WHf2Zr (P4/mmm) | PET-OMat-S (machine-learned potential) | shear modulus (Hill average) 29.09 GPa | Young's modulus (Hill average) 79.63 GPa | elastic constant C11 160.6 GPa | elastic constant C12 85.71 GPa | elastic constant C13 79.98 GPa | elastic constant C33 114.0 GPa
Be4SeO7 (F-43m) | B1WC | theoretical smallest direct gap 1.704 eV
Nb2SrBa2O8 (R-3m), at the lattice parameters of Ba2SrV2O8 | r2SCAN (remark: without LO-TO splitting) | highest zone-center phonon frequency 911 cm-1
Sc3Os3Ge2Si (P-62m) | r2SCAN | density of states within about 0.2 eV of the Fermi level 0.186 states/eV per atom
1T-GeTe2 (P-3m1) | BEEF-vdW | density of states within about 0.2 eV of the Fermi level 0.643 states/eV per atom | mean Fermi velocity 9.532 10⁵ m/s
ZnSc3O (Pm-3m) | MS0 | theoretical band gap 0.00 eV
CrRbF6 (R-3), -2.4% biaxial strain parallel to (0001) | r2SCAN | lowest optical phonon at the zone centre (negative if imaginary) -450.3 cm⁻¹
AlLaS2 (Pmn21) | HSE06 | density 4.427 g/cm³ | mean distance to the nearest neighbour 2.540 Å | lattice constant a 3.989 Å | lattice constant b 7.515 Å | lattice constant c 5.756 Å | mean distance from S to its nearest neighbour 2.443 Å
ordered Ge0.25Si0.75C (P-4m2), uniaxial strain ε = +1.5% along [001] | r2SCAN | mean transverse strain -0.355 %
Pd8CuCo (Cmmm), at 6 GPa | EAM (force field) (remark: without LO-TO splitting) | highest zone-center phonon frequency 249 cm-1
ordered Cd0.25Zn0.75Se0.75Te0.25 (Pmm2), uniaxial strain ε = +1.2% along [010] | HISS+SOC | theoretical smallest direct gap 1.949 eV | energy relative to the unstrained cell 0.811 meV/atom | uniaxial stress, positive in tension 0.845 GPa
Ni2AuGa (P4/mmm) | r2SCAN | lattice constant a 3.804 Å | lattice constant c 3.572 Å | density 12.34 g/cm³ | mean distance to the nearest neighbour 2.609 Å | shortest distance from Ga to its first shell of neighbours 2.609 Å | longest distance from Ga to its first shell of neighbours 2.690 Å
PbSi5C6 (P31m) | evGW0@r²SCAN | theoretical band gap 2.82 eV
ZrV2CuN (P4/mmm), on the lattice of ZrTi2CuN | r2SCAN | density of states within about 0.2 eV of the Fermi level 0.711 states/eV per atom
Hf2C (R-3m) | AM05 | density of states within about 0.2 eV of the Fermi level 0.573 states/eV per atom | mean Fermi velocity 3.852 10⁵ m/s | Drude plasma energy (mean over directions) 4.090 eV | Drude plasma energy (in the basal plane) 4.334 eV | Drude plasma energy (along c) 3.550 eV | resistivity times mean free path, ρλ (mean over directions) 13.35 10⁻¹⁶ Ω m²
PbSi4C (Imm2), uniaxial strain ε = -1.2% along [010] | PBEsol | density of states within about 0.2 eV of the Fermi level 0.284 states/eV per atom | energy relative to the unstrained cell 1.106 meV/atom | uniaxial stress, positive in tension -1.463 GPa
ordered Mg0.4Cd0.2Hg0.2Zn0.2S (Cm) | PBEsol | static dielectric constant 9.7
CoLaO3 (Imma) | PBEsol | volume 10.8 Å³/atom; vs measured: CoLaO3 (Pm-3m): volume = 11.15 Å³/atom (diffraction)
ordered Ga1.5Al0.5PN (Pm) | r2SCAN | volume 15.2 Å³/atom
Ir7Fe (Fm-3m), at 20 GPa | BEEF-vdW (remark: not the ground state; doubtful) | density of states within about 0.2 eV of the Fermi level 0.987 states/eV per atom
Nb3W5 (Pm) | SG4 (remark: doubtful: it includes the strain energy of another functional's geometry) | formation energy 0.12 eV/atom
AgAuPtTi (I-4m2) | HSE06 | formation energy -0.41 eV/atom
Ag2V2C (R-3m) | r2SCAN | formation energy -0.22 eV/atom
V2CN (P-6m2) | PBEsol | density of states within about 0.2 eV of the Fermi level 0.546 states/eV per atom | mean Fermi velocity 4.201 10⁵ m/s | shear modulus (Hill average) 107.4 GPa | Young's modulus (Hill average) 284.9 GPa | Poisson's ratio (Hill average) 0.326 | longitudinal speed of sound in a polycrystal 8.863 km/s
InTl2Cs3O6 (C2/m) | MACE-MPA-0+D3(BJ) (machine-learned potential) | formation energy -1.32 eV/atom
ScSb3SeTe5 (R3m) | r²SCAN+D3(BJ) (remark: doubtful: two programs disagree under rVV10) | lattice constant c 61.04 Å
Ta3MoAsP3 (Amm2) | PBEsol | bulk modulus 211 GPa
AgAlMo5Ti (Pmm2) | r2SCAN (remark: doubtful) | electron-phonon coupling constant λ 0.928 | electrons' mean free path at 300 K 1.440 nm
AlIn2Zr (I-4m2) | AM05 | volume 20.4 Å³/atom
LaBa3 (P-6m2) | SevenNet-0 (machine-learned potential) | shear modulus (Hill average) 3.84 GPa | Young's modulus (Hill average) 10.28 GPa | elastic constant C11 17.32 GPa | elastic constant C12 9.59 GPa | elastic constant C13 6.34 GPa | elastic constant C33 15.81 GPa
ordered CdS0.6Se0.2Te0.2 (R3m) | MACE-MPA-0 (machine-learned potential) | elastic constant C44 12.01 GPa | Poisson's ratio (Hill average) 0.358 | longitudinal speed of sound in a polycrystal 3.526 km/s | transverse speed of sound in a polycrystal 1.659 km/s | elastic Debye temperature 180.9 K
BaSrOsH6 (F-43m) | r²SCAN+D3(BJ)-ATM | static dielectric constant 10.3